DFT results

Formula & Space group & System & measured & Theory & Remark & Result \\
\hline
GeO & P4/nmm & at 1.5 GPa & - & LDA & without LO-TO splitting & highest phonon wavenumber at q = 0 (without LO–TO splitting) 530 cm^-1 \\
Al₈AsP₃Sb₄ & R3m & at 4.5 GPa & - & PBEsol & - & cell volume per atom 23 Å3/atom \\
gamma-MoC & P6̄m2 & - & a = 2.896 Å (γ, hexagonal), density = 8.7 g/cm³ (γ, hexagonal) & PBEsol & - & unit cell dimension a 2.890 Å; cell length c 2.807 Å; ρ 8.826 g/cc; average nearest-neighbor distance 2.181 Å \\
SnZnSe2 & R3m & - & - & optB86b-vdW & - & conduction-band effective mass 0.35 mₑ \\
MoP & P63/mmc & +1% biaxial strain in the (0001) plane & unstrained MoP (P-6m2): band gap = 0 eV (a metal, no gap) & rev-vdW-DF2 & - & theoretical bandgap 0.0 eV \\
MgMnOSe & Pm & at the lattice parameters of MgMnOS & - & PBEsol & - & magnetic moment per atom 0.0 Bohr magnetons per atom \\
MoN & P6₃/mmc & biaxially strained by +2% in the (0001) plane & - & LDA & without LO-TO splitting & highest phonon wavenumber at q = 0 (without LO–TO splitting) 610 cm^-1 \\
AgCoV₃O₈ & Cm & - & - & r2SCAN & - & magnetic moment per atom 0.4 Bohr magnetons per atom \\
InGa₃Al₂N₆ & Cm & biaxially strained by +1% in the (001) plane & - & optB88-vdW & - & theoretical lowest direct band-gap energy E_dir 1.643 eV \\
InLiMn₂O₄ & Pmm2 & - & - & PBEsol & - & electronic density of states near the Fermi level (within about 0.2 eV) 0.142 states/eV per atom; spin polarisation in the vicinity of the Fermi level 49.08 %; maximum spin magnetic moment on a single atom 4.408 Bohr magnetons \\
MnPS₃ & C2/m & biaxially strained by +2% in the (001) plane & - & PBE0 & - & magnetic moment per atom 0.0 Bohr magnetons per atom \\
AlB₃N₂P₂ & R3m & at 3 GPa & - & PET-OMat-S (machine-learned potential) & - & cell volume per atom 10 Å3/atom \\
IrCo₂ & P3̄m1 & - & - & PBEsol & - & unit cell dimension a 2.610 Å; cell length c 12.13 Å; ρ 14.40 g/cc; average nearest-neighbor distance 2.465 Å; minimum first-shell distance around Ir 2.560 Å; maximum first-shell bond length around iridium 2.732 Å \\
InGa₄P₅ & Imm2 & under uniaxial strain of +3% in the [100] direction & - & GFN1-xTB (tight binding) & - & cell volume per atom 23 Å3/atom \\
Ni₃O₄ spinel & - & - & - & CHGNet 0.3.0 (machine-learned potential) & - & cell volume per atom 10 Å3/atom \\
YPtZn & I4mm & +0.75% shear strain between [001] and [100] & - & PBEsol & - & electronic density of states near the Fermi level (within about 0.2 eV) 0.447 states/eV per atom; avg. Fermi velocity v_F 5.203 10⁵ m/s; strain energy E_s 0.092 meV per atom; τ 0.232 GPa \\
beta-InSe & P63/mmc & - & - & vdW-DF-cx & - & cell volume per atom 30 Å3/atom \\
SnGe₆Si & R3m & biaxially strained by +1% in the (112̄0) plane & - & PET-OMAD-S (machine-learned potential) & - & cell volume per atom 24 Å3/atom \\
MgZnTe₂ & P3m1 & biaxially strained by +1.6% in the (0001) plane & - & PBEsol & - & unit cell dimension a 4.471 Å; cell length c 7.221 Å; ρ 4.581 g/cc; average nearest-neighbor distance 2.686 Å; minimum first-shell distance around Te 2.640 Å; maximum first-shell bond length around tellurium 2.802 Å \\
NiAs-type CrSe & - & - & ordered moment = 2.9 μB (powder, for Cr, in the basal plane, neutron diffraction) & PBEsol & not the ground state & electronic density of states near the Fermi level (within about 0.2 eV) 0.582 states/eV per atom; spin polarisation in the vicinity of the Fermi level 37.79 %; maximum spin magnetic moment on a single atom 3.445 Bohr magnetons \\
2H-CuAlO2 & P63/mmc & - & - & GW (G0W0@PBE) & - & theoretical lowest direct band-gap energy E_dir 3.470 eV \\
Rb2SiF6 & Fm-3m & - & formation enthalpy = -678.4 kcal/mol (298 K) & MS2 & - & ΔH_f -3.1 eV atom⁻¹ \\
Ta₂O₅ & Pmm2 & biaxially strained by +2.4% in the (001) plane & - & PW91 & - & conduction-band effective mass 0.54 mₑ \\
fcc Ag & - & - & bulk modulus = 104 GPa (fcc, 293 K, adiabatic) & optB88-vdW & - & incompressibility 91 GPa \\
GeBi₂Te₄ & - & two-dimensional crystal & - & PET-MAD-S 1.6 (machine-learned potential) & - & minimum optical phonon frequency ω_min at the Γ point (imaginary modes negative) 27.90 cm^-1 \\
La₂TiNiS₆ & Fm3̄m & - & - & SevenNet-l3i5 (machine-learned potential) & - & cell volume per atom 20 Å3/atom \\
hexagonal InN & - & - & Vickers hardness = 11.2 GPa, Debye temperature = 660 K (298 K); InN (P63mc): C44 = 55 GPa (film, grazing-incidence inelastic x-ray scattering) & PBE & - & second-order elastic constant C44 46.76 GPa; ν_H 0.309; Vickers hardness (empirical model) 7.987 GPa; longitudinal wave speed c_L in a polycrystal 5.371 km/s; polycrystalline transverse sound velocity 2.821 km/s; Debye temperature (elastic) 372.0 K \\
wurtzite SiGe & - & - & Si0.5Ge0.5 (alloy, amorphous): optical gap = 1.43 eV (film, hydrogenated a-Si,Ge:H, about 50 at.% Ge, magnetron sputtered, Tauc plot) & GW (G0W0@PBE) & - & theoretical bandgap 0.9 eV \\
NaHg₃ & Pm3̄m & - & - & PBEsol & - & cell volume per atom 23 Å3/atom \\
MnSe & Cmcm & - & MnSe (cubic, Fm-3m): density = 5.59 g/cm³ (288 K) & PBEsol & - & ρ 6.135 g/cc; average nearest-neighbor distance 2.602 Å; unit cell dimension a 3.670 Å; lattice parameter b 6.623 Å; cell length c 5.965 Å; ⟨d_NN⟩ (Mn site, 6-fold coordination) 2.628 Å \\
K2Cr8O17 & C2/m & - & - & PBE+U & - & unit cell dimension a 15.56 Å; lattice parameter b 3.859 Å; cell length c 11.81 Å; β (conventional cell) 97.00 deg \\
ZrTa2C3 & C2/c & - & - & PET-MAD-S 1.6 (machine-learned potential) & - & ΔH_f -0.8 eV atom⁻¹ \\